First-principles data

| crystal | space group | system | theory | remark | result | observed |
|---|---|---|---|---|---|---|
| Al3NP2 | P3m1 | - | PBE | - | shear modulus (Hill average) 47.61 GPa; Young's modulus (Hill average) 122.8 GPa; elastic constant C11 155.2 GPa; elastic constant C12 66.33 GPa; elastic constant C13 54.13 GPa; elastic constant C33 224.9 GPa | - |
| cubic CsI | Fm-3m | - | LDA | - | shear modulus (Hill average) 5.56 GPa; Young's modulus (Hill average) 14.70 GPa; elastic constant C11 35.35 GPa; elastic constant C12 3.00 GPa; elastic constant C44 2.18 GPa | CsI (CsCl type, Pm-3m): shear modulus 7.3 GPa; CsI (Pm-3m): Young's modulus 18 GPa |
| trigonal ordered Ga0.5Al0.5As0.5Sb0.5 | P3m1 | - | PET-MAD-S 1.6 (machine-learned potential) | - | formation energy -0.4 eV/atom | - |
| Sb2SeTe2 | - | ultrathin sheet | PET-OMat-S (machine-learned potential) | - | lowest optical phonon at the zone centre (negative if imaginary) 46.95 cm⁻¹ | - |
| BaAl2 | Fd-3m | - | PBEsol+D3(BJ) | - | bulk modulus 52 GPa | - |
| HfSiO4 | I-4m2 | on the lattice of HfTiO4 | SevenNet-l3i5 (machine-learned potential) | without LO-TO splitting | highest zone-center phonon 651 cm-1 | unstrained HfSiO4 (I41/amd): highest zone-centre phonon 1018 cm⁻¹ (Raman spectroscopy) |
| In2SbBi | P4mm | at 6 GPa | PBE+D3(BJ) | - | volume 25 Å³/atom | - |
| Nb2WMo | Cmm2 | +1.6% uniaxial strain along [100] | PET-MAD-S 1.6 (machine-learned potential) | - | energy relative to the unstrained cell 2.571 meV/atom; uniaxial stress, positive in tension 3.034 GPa | - |
| orthorhombic TiSiO4 | Cmmm | - | PBEsol | - | hole mass (harmonic mean over directions) 1.780 m_e | - |
| CoNi3Ge2Si2 | Pm | +2.4% biaxial strain in the (001) plane | PBE | - | density of states within about 0.2 eV of the Fermi level 0.303 states/eV per atom | - |
| MgCdS2 | P4/mmm | - | PET-MAD-S 1.6 (machine-learned potential) | - | volume 19 Å³/atom | - |
| tetragonal MgSnS2 | P4/nmm | under 6 GPa | LDA | doubtful: the gap is so narrow that the bands may be inverted | electron effective mass 0.35 m_e | - |